Experimentally, MoGe2 (Pnma) at ambient pressure has a volume of 15.65 Å³/atom (diffraction). GGA-PBEsol predicts that tetragonal molybdenum digermanide (at 3 GPa) has an atomic volume of 14.6 Å3/atom.
Experiment gives unstrained GaSe0.5S0.5 (alloy, layered hexagonal, P63/mmc) a highest zone-centre phonon of 340 cm⁻¹ (Raman spectroscopy). PBEsol+D3 predicts that Ga<sub>2</sub>SeS in P-6m2 (-1.5% biaxial strain in the (0001) plane) (remark: without LO-TO splitting) has a top zone-centre optical mode of 367 cm⁻¹.
As measured, NaNiO2 (C2/m) has a volume of 9.98 Å³/atom (diffraction). MACE-MPA-0 (machine-learned potential) predicts that sodium nickelate (NaNiO<sub>2</sub>) in P6<sub>3</sub>/mmc has an atomic volume of 12.0 Å3/atom.
GGA-PBEsol gives AgLiO in Cmme a formation enthalpy of -0.92 eV/atom.
revTPSS gives TiMoTe4 in P-3m1 (remark: doubtful: it includes the strain energy of another functional's geometry) a formation enthalpy of -0.45 eV/atom.
MACE-MPA-0 (machine-learned potential) gives SbPbBiO6 in P312 a formation enthalpy of -1.34 eV/atom.
HSE gives a sheet of La2O2Bi2Se3S (remark: doubtful) an EA of 4.29 eV.
SevenNet-0 (machine-learned potential) gives MoMnZnAl9 in P-6m2 an atomic volume of 15.7 Å3/atom.
Experiment gives CaPtGa (Pnma) a volume of 20.14 Å³/atom (diffraction). PET-OMat-S (machine-learned potential) gives CaPtGa in Pnma an atomic volume of 20.4 Å3/atom.
MACE-MPA-0 (machine-learned potential) gives HfZrN<sub>2</sub> in Pmmn a formation enthalpy of -1.75 eV/atom.
DFT-LDA predicts that MoFe<sub>2</sub>Al in Fm-3m has a lattice parameter a of 5.732 Å, a crystallographic density D<sub>x</sub> of 8.276 g/cm^3 and a mean nearest-neighbor separation of 2.482 Å.
MACE-MPA-0 (machine-learned potential) gives VNbSe4 in P-6m2 (remark: doubtful: it includes the strain energy of another functional's geometry) a formation enthalpy of -0.74 eV/atom.